DFT results

With HSE06+D3(BJ), we obtain for SnH₃BrClF (Pnma) a calculated minimum direct band gap of 4.151 eV, a harmonic average of the effective mass of holes over crystal directions of 3.343 mₑ, an arithmetic mean of the Voigt and Reuss shear moduli of 2.22 GPa, a VRH Young's modulus of 5.68 GPa and a VRH Poisson's ratio of 0.278.

Calculations on ordered Sc₀.₅In₂.₅BN₄ (P3m1) with r²SCANh yield a calculated minimum direct band gap of 1.145 eV.

With HSEsol, we obtain for K3Na2Br5 (I4/mmm) (on the lattice of K3In2Br5) a calculated minimum direct band gap of 4.909 eV.

With HSE06, we obtain for Ge₂HgS₂Te (P3̄m1) (4.5 GPa) (remark: doubtful) a calculated minimum direct band gap of 1.124 eV.

Calculations on C₈H₁₄O₄ (P1) (1.5 GPa) with MN12-SX yield a calculated minimum direct band gap of 6.970 eV.

With DSH, we obtain for HgBrI (Cmc2₁) (4 GPa) a calculated minimum direct band gap of 2.252 eV. In the lab, HgBrI (alloy, Cmc21) at ambient pressure shows a band gap of 2.7 eV (approximate absorption edge from UV-vis diffuse reflectance).

Calculations on rubidium hexafluorosilicate (Fm3̄m) with PBEsol yield a calculated minimum direct band gap of 7.274 eV.

Calculations on Cu₂BaSiSe₄ (I222) (uniaxially strained by -0.8% along [100]) with HSE06 yield a calculated minimum direct band gap of 1.760 eV, an energy relative to the unstrained structure of 0.391 meV atom⁻¹ and a uniaxial stress σ (positive in tension) of -0.544 GPa. Measurements on unstrained Cu2BaSiSe4 (P3221) find a band gap of 2.62 eV (powder).

With HSE06+D3, we obtain for InAlCl6 (C2) (+0.5% uniaxial strain along [100]) a calculated minimum direct band gap of 5.407 eV, a median of the energy distribution of optical transitions of 11.01 eV, an energy relative to the unstrained structure of 0.058 meV atom⁻¹ and a uniaxial stress σ (positive in tension) of 0.226 GPa.

With B1WC, we obtain for NaBrF (I4/mmm) a calculated minimum direct band gap of 2.399 eV.

Calculations on strontium oxide (Pm3̄m) (10 GPa) with r²SCANh yield a calculated minimum direct band gap of 4.086 eV. When SrO (NaCl type, Fm-3m) at ambient pressure is measured, the smallest direct gap is 5.79 eV (single crystal, 2 K, direct gap at X point).

With r²SCAN+rVV10, we obtain for C₇H₄Br₂O (P2₁/m) a calculated minimum direct band gap of 2.292 eV.

With r2SCAN, we obtain for LiGaSe2 (I-42d) (on the lattice of LiAlSe2) a calculated minimum direct band gap of 2.737 eV. Measurements on unstrained LiGaSe2 (I-42d) find a band gap of 3.4 eV (powder, optical band gap).

With LMBJ, we obtain for beta-tin monosulfide (Cmcm) a calculated minimum direct band gap of 1.302 eV. In experiments on SnS (orthorhombic alpha, Pnma), the smallest direct gap is 1.5 eV.

Calculations on YTeF (P6₃/mmc) (uniaxially strained by +2.4% along [112̄0]) with PBEsol yield a calculated minimum direct band gap of 0.846 eV.

Calculations on AlLuZnSe₄ (I4̄) (2 GPa) with HSEsol yield a calculated minimum direct band gap of 2.781 eV and a median of the energy distribution of optical transitions of 5.592 eV.

With HSE06, we obtain for Au₃AlO₆ (C2/m) (uniaxially strained by -0.5% along [010]) a calculated minimum direct band gap of 2.728 eV, an energy relative to the unstrained structure of 0.262 meV atom⁻¹ and a uniaxial stress σ (positive in tension) of -1.259 GPa.

With HSE06, we obtain for orthorhombic lanthanum tantalate (uniaxially strained by -1.5% along [100]) a calculated minimum direct band gap of 5.156 eV.

With HSE06, we obtain for PbHgAg₂S₂Te₂ (C2) (uniaxially strained by -2% along [010]) (remark: doubtful) a calculated minimum direct band gap of 0.268 eV.

Calculations on Y4SSe5 (C2/m) with AM05 (remark: doubtful: the gap is so narrow that the bands may be crossed or inverted) yield a calculated minimum direct band gap of 0.213 eV.

Calculations on CdZn5O6 (P3m1) (on the lattice of CuZn5O6) with BLYP yield a calculated minimum direct band gap of 0.406 eV.

Calculations on Mg₃Sr₃SeTeS₄ (C2) with r2SCAN yield a calculated minimum direct band gap of 2.492 eV.

With HSE06@PBE, we obtain for mercuric bromide (Cmc2₁) a calculated minimum direct band gap of 3.339 eV. In experiments on it, the band gap is 3.5 eV.

Calculations on RbTlAu2I4 (I222) with LC-ωPBE yield a calculated minimum direct band gap of 8.326 eV.